First-principles data

r2SCAN50 gives Cu2Al2SSe3 [C2] a volume per atom of 20.9 Å^3/atom. LDA predicts that Sn₂Ge₃Se₂Te₃ [Cm] has a volume per atom of 26.2 Å^3/atom. PBEsol gives zinc blende ZnO (+1.2% axial strain in the [001] direction) a volume per atom of 11.9 Å^3/atom. Measurements on unstrained ZnO (P63mc) find a volume of 11.90 Å³/atom (293 K, diffraction). PET-MAD-S 1.6 (machine-learned potential) gives ScW2Si2 [P4/mbm] a volume per atom of 15.1 Å^3/atom. EAM (force field) gives Fe₇Pd [R3̄m] a volume per atom of 12.0 Å^3/atom. EAM (force field) predicts that TaAu [P4/nmm] (remark: doubtful: it relaxed to a cell whose proportions differ from the given one's by over 8%) has a volume per atom of 17.6 Å^3/atom. HSE06+D3 predicts that Bi2OS2 [P4/nmm] has a volume per atom of 21.5 Å^3/atom. r2SCAN+rVV10 gives MoRu₂ [Cmcm] a volume per atom of 14.1 Å^3/atom. HSE06+D3(BJ) gives CuSnS₃ [R3̄] (-1.5% axial strain in the [0001] direction) a volume per atom of 19.6 Å^3/atom. HSE06 gives LaCuAs [P63/mmc] a volume per atom of 21.5 Å^3/atom. vdW-DF-cx gives TaRu3Si2 [P4/mmm] a volume per atom of 13.4 Å^3/atom. HSE06 gives Sc₃Ni₂Zn [P4/mmm] a volume per atom of 16.7 Å^3/atom.